{"compound": "CdSe", "space_group": "P63/mmc, hexagonal", "system": "initialized in the NiAs-type phase", "method": "DFT-LDA", "density of states N(E) averaged over approximately EF ± 0.2 eV [states/eV per atom]": 0.088, "isotropic shear modulus μ (Hill approximation) [GPa]": 18.03, "modulus of elasticity (Hill average) [GPa]": 50.25, "second-order elastic constant C11 [GPa]": 101.9, "second-order elastic constant C12 [GPa]": 66.56, "second-order elastic constant C13 [GPa]": 61.50, "experiment": "CdSe (P63mc): shear modulus = 15.3 GPa, Young's modulus = 50 GPa"}
{"compound": "SiO2", "space_group": "P6322, hexagonal", "system": "-2% [1-100] uniaxial strain", "method": "SCAN", "calculated band-gap energy [eV]": 6.11, "experiment": "unstrained SiO2 (quartz, P3121): band gap = 9.0 eV (approximate)"}
{"compound": "TaLi3O4", "space_group": "Pm, monoclinic", "method": "r2SCAN meta-GGA", "calculated band-gap energy [eV]": 1.08, "experiment": "TaLi3O4 (alloy, Fm-3m): band gap = 4.65 eV"}
{"compound": "Ti4GeSSe9", "space_group": "Cm", "method": "r²SCAN+D3(BJ)", "V/N [Å³ per atom]": 21.9}
{"compound": "VCr7", "space_group": "I4/mmm", "system": "at 2 GPa", "method": "HISS", "V/N [Å³ per atom]": 11.1}
{"compound": "Pd4La2P3", "space_group": "I-4m2, tetragonal", "method": "r2SCAN meta-GGA", "E_form [eV per atom]": -1.19}
{"compound": "Mo3MnV4", "space_group": "P4/mmm, tetragonal", "system": "P4/mmm ordered phase, 33% dissimilar pairs", "method": "DFT (PBEsol)", "density of states N(E) averaged over approximately EF ± 0.4 eV [states/eV per atom]": 0.691, "E − E(Im-3m ordering) [meV per atom]": -0.309}
{"compound": "Cu3YB2", "space_group": "P6/mmm, hexagonal", "method": "r2SCAN meta-GGA", "density of states N(E) averaged over approximately EF ± 0.2 eV [states/eV per atom]": 0.463, "isotropic shear modulus μ (Hill approximation) [GPa]": 77.62, "modulus of elasticity (Hill average) [GPa]": 200.2, "second-order elastic constant C11 [GPa]": 260.9, "second-order elastic constant C12 [GPa]": 86.17, "second-order elastic constant C13 [GPa]": 133.7}
{"compound": "AuHf3N", "space_group": "Pm-3m, cubic", "system": "biaxially strained by +2% in the (110) plane", "method": "r2SCAN meta-GGA", "calculated band-gap energy [eV]": 0.00}
{"compound": "CoNi3V4", "space_group": "P4/mmm, tetragonal", "method": "optPBE-vdW", "remark": "doubtful: it includes the strain energy of another functional's geometry", "E_form [eV per atom]": -0.04}
{"compound": "NbTaO5", "space_group": "Pm, monoclinic", "system": "(001) plane strained biaxially by +2.4%, remaining dimensions unchanged", "method": "HSE06 hybrid DFT", "calculated Eg^dir [eV]": 3.315}
{"compound": "FeTiO3", "space_group": "R-3c, rhombohedral", "method": "r2SCAN meta-GGA", "remark": "not the ground state", "density of states N(E) averaged over approximately EF ± 0.2 eV [states/eV per atom]": 0.064, "near-EF spin polarization [%]": -96.08, "maximum local spin moment [μ_B]": 3.735, "experiment": "FeTiO3 (ilmenite, R-3): ordered moment = 4 μB (for Fe)"}
{"compound": "MnGe2O5", "space_group": "P-1, triclinic", "system": "fixed HgGe2O5 cell", "method": "vdW-DF2", "maximum local spin moment [μ_B]": 4.611}
{"compound": "In6N4PAs", "space_group": "P3m1, trigonal", "system": "biaxially strained by -2% in the (0001) plane", "method": "r2SCAN meta-GGA", "lattice parameter a [Å]": 3.665, "unit cell dimension c [Å]": 19.05, "mass per unit volume [g/cc]": 6.374, "mean nearest-neighbor separation [Å]": 2.225, "shortest P nearest-neighbour distance [Å]": 2.428, "d_max from P to its first coordination shell [Å]": 2.562}
{"compound": "BiAsO4", "space_group": "I41/amd, tetragonal", "system": "fixed BiTaO4 cell", "method": "r2SCAN meta-GGA", "median optical transition energy [eV]": 6.675}
{"compound": "CS2", "space_group": "Cmce, orthorhombic", "system": "at a pressure of 1 GPa", "method": "HSE06+D3", "min. optical phonon freq. at Γ (imag. as negative) [cm^-1]": 35.57}